Simulation summary

ordered MgS0.5Se0.5 in P-4m2, No. 115, +2% isotropic strain within the (001) plane
functional: HSE06
calculated band gap: 3.8 eV

bismuth sulfide (Bi2S3), freestanding sheet, -2% equibiaxial in-plane strain
functional: GGA-PBEsol
hole mass (harmonic mean over directions): 0.448 m_e
energy relative to the unstrained cell: 7.044 meV/atom
mean in-plane stress, positive in tension: -2.066 N/m

Mo2SSe3, sheet, +1.5% biaxial strain in its plane
functional: PBE+rVV10L
remark: doubtful
electron affinity: 3.9 eV

In3As2Sb in Cm, No. 8, ordered Cm structure with 50% unlike-atom pairs
functional: GGA-PBEsol
lattice constant a: 22.90 Å
lattice constant b: 4.410 Å
lattice constant c: 7.638 Å
density: 5.627 g/cm³
mean distance to the nearest neighbour: 2.665 Å
β of the conventional cell: 109.5 °

Rb2NaGdCl6 in Fm-3m
functional: PBE+U
volume: 32 Å³/atom

SrBaTi2O6 in Fm-3m
functional: HSE06
calculated band gap: 3.2 eV
observed: Ba0.5Sr0.5TiO3 (alloy, Pm-3m): optical gap = 3.2 eV (film, spin-coated at 8000 rpm on Si(100), annealed 850 C, reflectance Tauc plot)

scandium indium gallium oxide (ScInGa2O6) in R3, No. 146, ordered R3 structure with 46% unlike-atom pairs
functional: LDA
remark: doubtful: it includes the strain energy of another functional's geometry
energy relative to the R3 order with 54% unlike pairs: 13.17 meV/atom

lead fluoride (PbF2) in P4_12_12, No. 92
functional: LDA
volume: 16 Å³/atom
observed: PbF2 (Fm-3m): volume = 18.02 Å³/atom (diffraction)

Sn3BrI5 in P3m1, No. 156, at the lattice parameters of Ge3BrI5
functional: HSE06@PBE
calculated smallest direct gap: 1.861 eV

ordered MoS1.5Se0.5 in P3m1, No. 156, -3% axial strain in the [1-100] direction
functional: GFN1-xTB (tight binding)
remark: doubtful: it relaxed to a cell whose proportions differ from the given one's by over 8%
calculated smallest direct gap: 1.041 eV

CaHfCo5Ni5 in Cmm2
functional: LDA
density of states within about 0.4 eV of the Fermi level: 1.331 states/eV per atom
spin polarisation near the Fermi level: -40.76 %
largest spin moment on one atom: 1.313 μB

4H-Ag in P63/mmc
functional: PET-OMAD-S (machine-learned potential)
lowest optical phonon at the zone centre (negative if imaginary): 59.10 cm⁻¹

TiSiN2O in Cc, No. 9, +1.2% isotropic strain within the (010) plane
functional: GGA-PBEsol
energy relative to the unstrained cell: 1.967 meV/atom
mean in-plane stress, positive in tension: 2.118 GPa

ordered Hf0.5Zr0.25Ti0.25Si in Pm, No. 6, +0.8% isotropic strain within the (010) plane
functional: r²SCAN
longest distance from Si to its first shell of neighbours: 2.932 Å
strain normal to the (010) plane: -0.595 %

Cd4SSeTe2 in Pm, at 4 GPa
functional: LDA
volume: 28 Å³/atom

Cd2MgSeTe2 in P3m1, -1% biaxial strain in the (0001) plane
functional: PBE0@PBE
calculated band gap: 1.8 eV